First-principles data

With PET-OMat-S (machine-learned potential), we obtain for monoclinic Sc<sub>2</sub>Ta<sub>2</sub>Al<sub>3</sub>GaSi<sub>4</sub> (C2) (-1% biaxial strain in the (001) plane) a volume per atom of 16 Å^3/atom.
Calculations on orthorhombic La<sub>2</sub>Ag<sub>3</sub>Cu<sub>3</sub>Al<sub>4</sub> (Amm2) (+1.6% uniaxial strain along [010]) with r2SCAN yield a volume per atom of 19 Å^3/atom.
Calculations on Pb7SnS4Se4 (Cmmm) (-0.5% biaxial strain in the (100) plane) with PET-MAD-S 1.6 (machine-learned potential) yield a volume per atom of 28 Å^3/atom.
With PBE, we obtain for hexagonal BaSi<sub>2</sub> (P6/mmm) (at 2 GPa) a volume per atom of 24 Å^3/atom. Experimentally, BaSi2 (P6/mmm) at ambient pressure has a volume of 26.87 Å³/atom (diffraction).
Calculations on hexagonal close-packed Li (-1% uniaxial strain along [11-20]) with PET-MAD-S 1.6 (machine-learned potential) yield a volume per atom of 21 Å^3/atom. In the lab, unstrained Li (P63/mmc) shows a volume of 21.34 Å³/atom (78 K, diffraction).
Calculations on cubic MgTaReZn (F-43m) with PBEsol yield a volume per atom of 16 Å^3/atom.
With MACE-MPA-0 (machine-learned potential), we obtain for rhombohedral SnSiGe<sub>2</sub> (R3m) a volume per atom of 25 Å^3/atom.
Calculations on tetragonal AlPS<sub>4</sub> (P-42c) (+2.4% biaxial strain in the (001) plane) with PET-MAD-S 1.6+D3(BJ) (machine-learned potential) yield a volume per atom of 24 Å^3/atom. Measurements on unstrained AlPS4 (P222) find a volume of 23.99 Å³/atom (diffraction).
Calculations on orthorhombic VMo<sub>3</sub>P<sub>4</sub> (Pmm2) with PBE yield a volume per atom of 14 Å^3/atom.
With MACE-MPA-0 (machine-learned potential), we obtain for rhombohedral Ag<sub>3</sub>Au<sub>3</sub>GaSb (R3m) a volume per atom of 19 Å^3/atom.
With PET-OMat-S (machine-learned potential), we obtain for trigonal ZnS (P3m1) (+0.8% uniaxial strain along [1-100]) a volume per atom of 20 Å^3/atom. Measurements on unstrained ZnS (8-layer polytype, P63mc) find a volume of 19.71 Å³/atom (diffraction).
With revPBE, we obtain for tetragonal InAlBi<sub>2</sub> (P-4m2) (+1.6% biaxial strain in the (001) plane) a volume per atom of 38 Å^3/atom.
With PET-OMAD-S (machine-learned potential), we obtain for TaNbC2 (P-6m2) (P-6m2 order with 62% unlike pairs) a volume per atom of 11 Å^3/atom.
Calculations on monoclinic ZrTi<sub>6</sub>N<sub>7</sub> (C2/m) (-0.8% biaxial strain in the (001) plane) with PBEsol yield a volume per atom of 10 Å^3/atom.
Calculations on monoclinic BiSbTe<sub>3</sub> (Cm) with PBE+D3(BJ) yield a volume per atom of 32 Å^3/atom.
Calculations on trigonal YScInN<sub>3</sub> (P-3m1) (P-3m1 order with 33% unlike pairs) with PET-OMat-S (machine-learned potential) yield a volume per atom of 13 Å^3/atom.